Measurements on ScN (Fm-3m) find a band gap of 0.9 eV. At the r²SCAN level, rock-salt ScN in Fm-3m shows a computed Eg of 0.33 eV.

According to HSE06, orthorhombic VMoB4 in Immm, #71 has a formation energy of -0.54 eV/atom.

According to PBEsol, tetragonal InMg3N3 in P4/mmm, #123 has an average volume per atom of 12.5 Å3/atom.

According to LDA, tetragonal In4Sr in I4/mmm, #139 has a computed Eg of 0.00 eV.

According to r²SCAN, delta-AuSn in P63/mmc (+2% uniaxial strain along [1-100]) has a lowest optical-branch frequency at the BZ center (negative for an imaginary mode) of 46.98 cm-1.

According to r²SCAN, monoclinic InRb5C2O6F2 in Pm, #6 has a formation energy of -2.00 eV/atom.

At the PBEsol level, tetragonal SnSc2MgN4 in I-42m, #121 shows an orientationally averaged effective hole mass (harmonic average) of 1.646 m0, a Voigt–Reuss–Hill shear modulus of 46.41 GPa, a Hill Young's modulus EH of 124.9 GPa, a single-crystal elastic constant C11 of 166.2 GPa and a single-crystal elastic constant C12 of 119.6 GPa.

According to MS0, orthorhombic Bi2CsF7 in Cmmm, #65 has an average volume per atom of 19.7 Å3/atom.

At the LDA level, ZnGeSe3 in R-3 (remark: doubtful: it relaxed to a cell whose proportions differ from the given one's by over 8%) shows a N(E) within ~0.2 eV of EF of 0.127 states/eV per atom, a Voigt–Reuss–Hill shear modulus of 15.67 GPa, a Hill Young's modulus EH of 42.00 GPa, a single-crystal elastic constant C11 of 131.3 GPa, a single-crystal elastic constant C12 of 57.17 GPa and a single-crystal elastic constant C13 of 20.37 GPa.

Experiment gives NbNiP2 (Pnma) a volume of 13.78 Å³/atom (diffraction). At the vdW-DF2 level, hexagonal NbNiP2 in P63/mmc, #194 shows an average volume per atom of 15.4 Å3/atom.

At the HSE06 level, orthorhombic CuYSSe in Cmm2, #35 shows a computed Eg of 1.99 eV.

According to LDA, rhombohedral Cd2HgBeS4 in R3m, #160 has a formation energy of -0.59 eV/atom.

According to r²SCAN, hexagonal perovskite Ta4Ba5O15 (+2% biaxial strain in the (0001) plane) (remark: without LO-TO splitting) has a highest phonon wavenumber at q = 0 (without LO–TO splitting) of 848 cm-1.

According to PBEsol, Ca2CdSbBi in Cmc21 (remark: without LO-TO splitting) has a highest phonon wavenumber at q = 0 (without LO–TO splitting) of 228 cm-1.

According to PBEsol, monoclinic Cd3Mg2Se3S2 in Cm, #8 has an ε(0) of 8.9.

At the HSE06 level, orthorhombic SnSr2O4 in Cmce, #64 (at 5 GPa) shows a lattice constant a of 5.632 Å, a b-axis lattice constant of 12.35 Å, a lattice parameter c of 5.741 Å, a density of 5.952 g/cm³, a mean NN distance of 2.125 Å and a minimum first-shell coordination distance d_min of O of 2.023 Å.

At the PBEsol level, tetragonal Al2GaFe3 in P4/mmm, #123 (-2.4% biaxial strain in the (001) plane) (remark: without LO-TO splitting) shows a highest phonon wavenumber at q = 0 (without LO–TO splitting) of 359 cm-1.

At the HSE12 level, orthorhombic Sn2Si2CGe3 in Amm2, #38 (at 6 GPa) shows a N(E) within ~0.2 eV of EF of 0.057 states/eV per atom.

At the PBEsol level, tetragonal CdMgTe2 in P-4m2, #115 (+1.5% biaxial strain in the (001) plane) (remark: without LO-TO splitting) shows a highest phonon wavenumber at q = 0 (without LO–TO splitting) of 248 cm-1.

According to PBEsol, MgLu3O in Pmmm has a ρ(300 K) of 32.6 μΩ·cm.

According to r2SCAN+rVV10, tetragonal copper nitroprusside (CuFeC5N6O) has a maximum local spin moment of 0.731 Bohr magnetons.

According to r²SCAN, cubic BaFeO3 in Pm-3m has a N(E) within ~0.2 eV of EF of 0.120 states/eV per atom and a maximum local spin moment of 3.402 Bohr magnetons.

According to r²SCAN, InGaAl2N3Sb in Pm (remark: without LO-TO splitting) has a highest phonon wavenumber at q = 0 (without LO–TO splitting) of 807 cm-1.

According to PBEsol, rhombohedral CdB2SiO6 in R-3, #148 has an ε(0) of 9.2.